PBE predicts that RuCoNi2Si8 (P2/m) ((001) plane strained biaxially by +1.2%) has a unit-cell edge length a of 6.833 Å, a length of lattice vector b of 3.874 Å, a cell parameter along the c axis of 6.720 Å, a crystallographic density Dx of 5.013 g cm⁻³, an average nearest-neighbor distance of 2.349 Å and a shortest Ni–neighbor distance in the first coordination shell of 2.362 Å. PBE gives Hf3Si3N8 (P-6) a direction-averaged hole mass mh (harmonic mean) of 3.397 m0. LDA predicts that orthorhombic Na2CrO4 (Cmcm) (remark: doubtful) has a softest optical mode frequency at q = 0 (negative if unstable) of -35.73 cm⁻¹. PBE gives NbSiC2 (P3m1) ((0001) plane strained biaxially by +2%, remaining dimensions unchanged) a total energy per atom referenced to zero strain of 12.24 meV per atom and a ⟨σ∥⟩ (tension positive) of 8.364 GPa. PBEsol gives Ag2GaAlS4 (I-4) (+2.4% biaxial strain in the (001) plane) a softest optical mode frequency at q = 0 (negative if unstable) of 34.69 cm⁻¹. PBE predicts that ThCr2Si2-type PrCo2Si2 (I4/mmm) ((001) plane strained biaxially by +1.6%) has a computed band gap of 0.00 eV. r2SCAN predicts that SnHgS2 (P4mm) has an electronic DOS in a window of about ±0.2 eV centered on the Fermi energy of 0.169 states/eV per atom and a Fermi-surface average of vF of 8.875 10⁵ m/s. GFN1-xTB (tight binding) gives Al2PAs (P-4m2) a mean atomic volume of 21.5 Å³ per atom. PBE+D3(BJ) predicts that GaAlAsSb (R3m) has a ΔHf of -0.21 eV/atom. PBE gives CuInAl (Amm2) a first-shell Cu bond distance (max.) of 2.813 Å. LDA gives Mg6O5S (P2/m) (-2.25% strain along [010], no Poisson relaxation) (remark: doubtful) a direction-averaged hole mass mh (harmonic mean) of 0.517 m0. PBEsol predicts that Zr7C3N4 (C2/m) ((001) plane strained biaxially by -0.8%) has an electronic DOS in a window of about ±0.4 eV centered on the Fermi energy of 0.266 states/eV per atom. PBE+D3(BJ) predicts that WMo3S6Se2 (Pm) (remark: doubtful) has a conduction-band effective mass of 0.67 m0. MACE-MPA-0 (machine-learned potential) predicts that Li4MoCrO8 (Amm2) (-1.6% axial strain in the [010] direction) has a mean atomic volume of 11.8 Å³ per atom. MACE-MPA-0 (machine-learned potential) gives SiGe7 (P-43m) ((110) plane strained biaxially by -2%) (remark: without LO-TO splitting) an ω_max(Γ) of 365 cm⁻¹. PBEsol gives Mg3CdS4 (P-43m) ((111) plane strained biaxially by -1.5%) a unit-cell edge length a of 5.660 Å, a crystallographic density Dx of 2.873 g cm⁻³, an average nearest-neighbor distance of 2.439 Å, a shortest Mg–neighbor distance in the first coordination shell of 2.428 Å, a first-shell Mg bond distance (max.) of 2.441 Å and a relative change in the (111) interplanar spacing of 1.290 %. PBEsol gives ZrTiSi4 (C2/m) (+0.8% biaxial strain in the (100) plane) a mean atomic volume of 15.3 Å³ per atom. MACE-MPA-0 (machine-learned potential) predicts that lead monosulfide (PbS) (P63/mmc) has a Debye temperature from elastic constants of 190.5 K. In experiments on PbS (cubic, Fm-3m), the Debye temperature is 227 K (single crystal). LDA predicts that MgHgS2 (P-4m2) has a computed smallest valence-to-conduction band gap at the same k-point of 0.867 eV. rev-vdW-DF2 predicts that SnPbSeTe (Pmn21) (under 1.5 GPa) has a conduction-band effective mass of 0.20 m0. PET-MAD-S 1.6 (machine-learned potential) predicts that In4GaN5 (R-3m) has a ΔHf of 0.03 eV/atom. PBE predicts that FeSi (Fm-3m) (remark: not the ground state) has a ΔHf of 0.26 eV/atom. As measured, FeSi (P213) has a formation enthalpy of -80.6 kJ/mol, or -0.418 eV/atom (298 K). r2SCAN gives CsTlMnO2 (C2/m) a largest atomic spin magnetic moment of 4.320 μ_B. PBEsol predicts that palladium (Pd) (Fm-3m) has an elastic stiffness coefficient c44 of 78.63 GPa, a Poisson's ratio νH in the Hill approximation of 0.381, an isotropic aggregate VP of 4.806 km/s, a polycrystalline transverse sound velocity of 2.111 km/s and a Debye temperature from elastic constants of 290.3 K. When it is measured, the C44 is 71.7 GPa (single crystal), the Poisson's ratio is 0.393 (polycrystal, 291 K, cast), the longitudinal speed of sound is 4372 m/s, or 4.372 km/s (polycrystal, 293 K), the transverse speed of sound is 1900 m/s, or 1.9 km/s (fcc) and the Debye temperature is 278.3 K (polycrystal, calorimetric, Heat capacity at 1.4-4.2 K). PBE gives Cd2AsCl (P3m1) a ΔHf of -0.40 eV/atom. PET-MAD-S 1.6 (machine-learned potential) gives CuAlAs2P2 (C2) ((001) plane strained biaxially by -0.5%) a mean atomic volume of 19.1 Å³ per atom. PET-OMAD-S (machine-learned potential) predicts that δ′-NbN (P63/mmc) (-3% biaxial strain in the (10-10) plane, other dimensions held) has a softest optical mode frequency at q = 0 (negative if unstable) of 202.3 cm⁻¹. r2SCAN gives HfSiC2 (P63mc) ((10-10) plane strained biaxially by +1.5%) (remark: without LO-TO splitting) an ω_max(Γ) of 834 cm⁻¹. PBE predicts that strontium nitride chloride (Sr2NCl) (R-3m) ((0001) plane strained biaxially by -1.5%) has a mean atomic volume of 23.1 Å³ per atom. As measured, unstrained Sr2NCl (R-3m) has a volume of 22.81 Å³/atom (diffraction). PBE predicts that Ga6PAs2Sb3 (Pm) (-1.5% axial strain in the [001] direction) has a unit-cell edge length a of 5.957 Å, a length of lattice vector b of 4.206 Å, a cell parameter along the c axis of 12.45 Å, a crystallographic density Dx of 5.133 g cm⁻³, an average nearest-neighbor distance of 2.503 Å and a shortest As–neighbor distance in the first coordination shell of 2.462 Å. PBE+U gives NiGaAlO4 (Imma) a ΔHf of -2.36 eV/atom. PBE+D3(BJ) gives Nb3MoS7Se (P3m1) a mean atomic volume of 18.7 Å³ per atom.